Computed values

rhombohedral Sb (space group R-3m, no. 166) by PBEsol → volume per atom 29.8 Å3/atom [measured: volume 29.96 Å³/atom (4 K, diffraction)]
zirconium aluminum carbide Zr3Al3C5 (space group P63/mmc, no. 194), at 6 gigapascals by PBEsol → volume per atom 11.7 Å3/atom
CdIn2SiO6 (space group P-6m2, no. 187) by PBEsol → volume per atom 12.7 Å3/atom
Ti2WMoTe8 (space group P-6m2), -0.8% uniaxial strain along [1-100] by rev-vdW-DF2 → volume per atom 26.3 Å3/atom
TiOF2 (space group P4/mmm, no. 123), at 6 gigapascals by PET-OMAD-S (machine-learned potential) → volume per atom 13.3 Å3/atom
Bi (space group P4/nmm, no. 129), at 1 gigapascals by PBEsol → volume per atom 32.6 Å3/atom [measured: Bi (R-3m) at ambient pressure: volume 35.39 Å³/atom (diffraction)]
NaAuTe (space group P63/mmc), +1% uniaxial strain along [0001] by vdW-DF → volume per atom 28.5 Å3/atom [measured: unstrained NaAuTe (P63/mmc): volume 25.54 Å³/atom (diffraction)]
zinc-blende Si0.5Ge0.5 by LDA → volume per atom 20.8 Å3/atom
tantalum sulfide Ta2S5 (space group C2/m, no. 12) by SevenNet-l3i5 (machine-learned potential) → volume per atom 25.7 Å3/atom
lead bismuth niobium oxide Pb2BiNbO6 (space group Pmm2, no. 25) by PBEsol → volume per atom 16.7 Å3/atom
magnesium zinc oxide Mg5ZnO6 (space group Cmmm, no. 65), at 7.5 gigapascals by rigid-ion Morse (force field) → volume per atom 9.1 Å3/atom
BaCaNI (space group Pmm2, no. 25) by PET-OMat-S (machine-learned potential) → volume per atom 34.6 Å3/atom
Ga4Sb3P (space group P-43m) by PBEsol → volume per atom 26.3 Å3/atom
Ga2AlN3 (space group R3) by PBEsol → volume per atom 11.1 Å3/atom
zinc-blende CdS (space group F-43m) by r2SCAN → volume per atom 25.5 Å3/atom [measured: volume 24.81 Å³/atom (diffraction)]
PrCo3Ga2 intermetallic (space group P6/mmm, no. 191) by PBE → volume per atom 15.5 Å3/atom
ordered Cd0.5Zn0.5Te (space group P-4m2, no. 115) by PBEsol → volume per atom 30.7 Å3/atom
Au2MgGeS4 (space group I-42m) by PBEsol → volume per atom 21.6 Å3/atom
ordered Ge0.5Si2.5N4 (space group Pm, no. 6), +3% strain applied along the [010] axis by GFN1-xTB (tight binding) → volume per atom 11.7 Å3/atom
Au2BiScO4 (space group P-3m1), -1.5% biaxial strain in the (0001) plane by AM05 → volume per atom 15.6 Å3/atom
Mo3SnS4Se4 (space group Pmm2, no. 25) by PBE+D3(BJ) → volume per atom 19.9 Å3/atom
MnCoAsBr (space group P3m1, no. 156), at 4 gigapascals by SevenNet-l3i5 (machine-learned potential) → volume per atom 15.3 Å3/atom
antifluorite Mg2Pb by PBEsol → volume per atom 26.5 Å3/atom [measured: volume 26.62 Å³/atom (diffraction)]
ordered Cd0.25Hg0.75S0.25Te0.75 (space group Pmm2, no. 25) by Stillinger-Weber (force field) → volume per atom 31.3 Å3/atom
MoGeSi (space group Fdd2) by r2SCAN → volume per atom 14.2 Å3/atom
HfNiAl2 (space group I4/mmm), at 4.5 GPa by RPBE → volume per atom 15.4 Å3/atom
Sr3GeTe (space group P3m1, no. 156) by MACE-MPA-0 (machine-learned potential) → volume per atom 37.4 Å3/atom
zinc-blende Sn0.5Ge0.5 by PBE → volume per atom 29.9 Å3/atom
CrMoN2 (space group Pmm2) by PBEsol → volume per atom 8.9 Å3/atom
rubidium vanadium niobium oxide Rb2VNbO6 (space group Fm-3m, no. 225) by r2SCAN → volume per atom 12.3 Å3/atom
zirconium niobium silicide ZrNb3Si4 (space group Pmmm, no. 47) by PET-OMat-S (machine-learned potential) → volume per atom 16.5 Å3/atom
MnSiN2 (space group Cm, no. 8) by PBEsol → volume per atom 9.5 Å3/atom [measured: MnSiN2 (Pna21): volume 10.83 Å³/atom (diffraction)]